First-principles data

Compound	Symmetry	Case	Functional	Remark	Result	observed
KNaNiF4	I4mm	-2% uniaxial strain along [110]	DFT (PBEsol)	-	lattice constant a 3.944 Å; lattice constant c 12.38 Å; density 3.395 g/cm³; mean distance to the nearest neighbour 2.106 Å; shortest distance from Na to its first shell of neighbours 2.400 Å; longest distance from Na to its first shell of neighbours 2.839 Å	-
As1 F2 Ge1 K1	P$\bar{6}$m2	at p = 1.5 GPa	DFT (PBEsol)	-	volume 19.7 Å³ per atom	-
magnesium cadmium zinc telluride (Mg$_2$CdZn$_2$Te$_5$)	Imm2	-	MACE-MPA-0 (machine-learned potential)	-	formation energy -0.65 eV per atom	-
SnGe	P3m1	+2.4% biaxial strain in the (0001) plane	DFT (PBE)	-	density of states within about 0.2 eV of the Fermi level 0.098 states/eV per atom	-
Al1 B6 N7	Fmm2	at p = 2 GPa	r2SCAN+D3(BJ)	-	computed band gap 3.44 eV	-
hcp silver	-	[0001] axis strained uniaxially by +1%	SCC-DFTB (tight binding)	-	volume 19.3 Å³ per atom	unstrained Ag (P63/mmc): volume = 17.81 Å³/atom (diffraction)
intermetallic AgCuAl	P3m1	[0001] axis strained uniaxially by -1.2%	DFT (PBE)	-	density of states within about 0.2 eV of the Fermi level 0.305 states/eV per atom; mean Fermi velocity 9.146 10⁵ m/s	-
zinc-blende BP	F-43m	-	PBE+D3	-	Poisson's ratio (Hill average) 0.125; Vickers hardness (empirical estimate) 25.13 GPa; longitudinal speed of sound in a polycrystal 11.38 km/s; transverse speed of sound in a polycrystal 7.450 km/s; elastic Debye temperature 1074 K	Poisson's ratio = 0.19, microindentation hardness = 37 GPa (sphalerite (L.T.)), Debye temperature = 982 K
NaCaIn3P4	P-43m	on the lattice of NaSrIn3P4	PBE+D4	doubtful; without LO-TO splitting	highest zone-center phonon frequency 346 cm⁻¹	-
ordered Ge$_{0.1875}$Si$_{0.8125}$	Pm	+1.5% (001) biaxial strain	GFN1-xTB (tight binding)	-	computed smallest direct gap 0.375 eV	-
cesium gadolinium molybdenum oxide (CsGdMo$_2$O$_8$)	Pccm	-	PBE+U	-	volume 17.2 Å³ per atom	CsGdMo2O8 (P2/c): volume = 16.25 Å³/atom (300 K, diffraction)
ordered Sn$_{0.5}$Ge$_{0.5}$C$_7$	Amm2	-	DFT (PBE)	-	formation energy 0.85 eV per atom	-
ordered Ge$_{0.5}$Si$_{0.5}$O$_2$	I$\bar{4}$	-	MS2	doubtful	hole mass (harmonic mean over directions) 5.476 m_e	-
Ti4VCN4	R3m	-	DFT (PBE)	-	density of states within about 0.2 eV of the Fermi level 0.477 states/eV per atom	-
Ba1 Nb1 O6 Pb1 Zr1	P4mm	at p = 5 GPa	DFT (PBEsol)	-	density of states within about 0.2 eV of the Fermi level 0.250 states/eV per atom	-
PbCl2-type barium fluoride	-	-	SevenNet-0 (machine-learned potential)	-	formation energy -3.83 eV per atom	BaF2 (Fm-3m): formation enthalpy = -1207.1 kJ/mol (298 K)
strontium hafnium tin oxide (Sr$_3$Hf$_2$SnO$_9$)	P4/mmm	at p = 7.5 GPa	LAK	-	mean electron effective mass 0.45 electron masses	-
ZrMo3Fe3Si6	Cmm2	-	DFT (PBE)	not the ground state	volume 14.4 Å³ per atom	-
Ag3 As1 Ca3 P1 Sb1	P$\bar{6}$	+1% (0001) biaxial strain	DFT (PBEsol)	-	computed band gap 0.00 eV	-
ordered Hf$_{0.5}$Zr$_{0.5}$Se$_2$	P2$_1$/c	-	PET-OMAD-S (machine-learned potential)	-	formation energy -1.20 eV per atom	-
Cd4 P2 Se1	P$\bar{6}$m2	-	PET-OMAD-S (machine-learned potential)	without LO-TO splitting	highest zone-center phonon frequency 342 cm⁻¹	-
fluorite silica	-	-	HSE06@PBE	-	computed band gap 3.28 eV	SiO2 (phase not stated): band gap = 9.0 eV (300 K)
potassium bismuth oxide (KBiO$_2$)	R$\bar{3}$m	-	SevenNet-l3i5 (machine-learned potential)	-	formation energy -1.31 eV per atom	-
As1 Bi3 Se6	-	sheet	DFT (PBE)	doubtful	ionization potential 5.77 eV	-
tin carbide (SnC)	P6$_3$mc	initial space group P63mc	HSE03	-	computed band gap 1.45 eV	-
ordered Ga$_{0.5}$Al$_{0.5}$N	Cm	-	DFT (LDA)	-	mean electron effective mass 0.26 electron masses	-
Cu1 Fe1 Se1 Te1	R3m	-	PET-OMat-S (machine-learned potential)	-	lowest optical phonon at the zone centre (negative if imaginary) 68.42 cm⁻¹	-
hafnium molybdenum nitride (HfMoN$_2$)	P$\bar{6}$m2	-	vdW-DF-cx	-	density of states within about 0.2 eV of the Fermi level 0.627 states/eV per atom; mean Fermi velocity 2.711 10⁵ m/s; shear modulus (Hill average) 132.9 GPa; Young's modulus (Hill average) 348.5 GPa; elastic constant C11 498.5 GPa; elastic constant C12 201.3 GPa	-
LiScO2	P-6m2	-	PBEsol0	-	computed band gap 5.36 eV	-
ordered W$_{0.5}$Mo$_{0.5}$S$_2$	P$\bar{6}$m2	-	r2SCAN+rVV10	-	formation energy -1.03 eV per atom	-
intermetallic FeCo$_2$Ni	P4/mmm	+1% (100) biaxial strain	DFT (LDA)	-	density of states within about 0.2 eV of the Fermi level 0.911 states/eV per atom; mean Fermi velocity 3.047 10⁵ m/s; spin polarisation near the Fermi level -59.96 %; largest spin moment on one atom 2.567 μB	-
tetrairon nitride (Fe$_4$N)	Pm$\bar{3}$m	[001] axis strained uniaxially by -0.5%	DFT (PBE)	doubtful	energy relative to the unstrained cell 0.360 meV/atom; uniaxial stress, positive in tension -1.267 GPa	-